[r²SCAN+rVV10] TiZrHf2S4Se4 in P1: formation enthalpy = -1.64 eV/atom
[optB86b-vdW] FeCuSb in P4/nmm (remark: doubtful: it includes the strain energy of another functional's geometry): formation enthalpy = 0.04 eV/atom
[PBEsol] Zn2Rb2OSe2 in C2/m: formation enthalpy = -1.12 eV/atom
[PBEsol] CaHe2SnF6 in Fm-3m: formation enthalpy = -2.45 eV/atom
[r²SCAN+D3(BJ)-ATM] VLiNa2S2Se2 in P2: formation enthalpy = -1.13 eV/atom
[r2SCAN] SnMg2GeP4 in I-4: formation enthalpy = -0.40 eV/atom
[HSE06] alpha-sodium disulfide (remark: doubtful: it includes the strain energy of another functional's geometry): formation enthalpy = -0.91 eV/atom [expt.: formation enthalpy = -412.1 kJ/mol for Na2S2, or -1.068 eV/atom]
[SOGGA11] In2Ag3Cu in P2/m: formation enthalpy = 0.00 eV/atom
[r2SCAN] NiPtAl2 in Fm-3m: formation enthalpy = -0.86 eV/atom
[LAK] RuW2Ta2 in I4/mmm: formation enthalpy = -0.27 eV/atom
[SevenNet-l3i5 (machine-learned potential)] ZnLaSi in I41md: formation enthalpy = -0.66 eV/atom
[PET-OMat-S (machine-learned potential)] SnSi5C6 in P1: formation enthalpy = 0.35 eV/atom
[SCAN+rVV10] Sc2Cd2O5 in R3m (remark: doubtful: it includes the strain energy of another functional's geometry): formation enthalpy = -2.63 eV/atom
[SevenNet-0 (machine-learned potential)] grossite (calcium dialuminate): formation enthalpy = -3.09 eV/atom [expt.: formation enthalpy = -4007 kJ/mol (298 K, alkali borate solution calorimetry at 1063 K)]
[r2SCAN] Ga3AgAs2Te2 in P-4m2: formation enthalpy = -0.36 eV/atom
[r2SCAN] TlZnAs3O6 in R3: formation enthalpy = -1.22 eV/atom
[rVV10] Ge2SnS2Se4 in P3m1: formation enthalpy = -0.20 eV/atom
[r2SCAN] Ni3Co in R-3m: formation enthalpy = -0.01 eV/atom
[HSE06] Hf2SnSiO8 in Cmm2: formation enthalpy = -2.80 eV/atom
[r²SCAN+rVV10] NiC2N2SeS in Cm: formation enthalpy = 0.13 eV/atom
[LDA] bismuth scandate in R3c (remark: doubtful: it includes the strain energy of another functional's geometry): formation enthalpy = -2.67 eV/atom
[r²SCAN+SOC] HfTiSi in I4/mmm: formation enthalpy = -0.76 eV/atom
[LDA] Au4Sr3BaSb4 in C2/m (remark: doubtful: it includes the strain energy of another functional's geometry): formation enthalpy = -0.90 eV/atom
[optB88-vdW] InGaAlBN4 in I-4 (remark: doubtful: it includes the strain energy of another functional's geometry): formation enthalpy = -0.81 eV/atom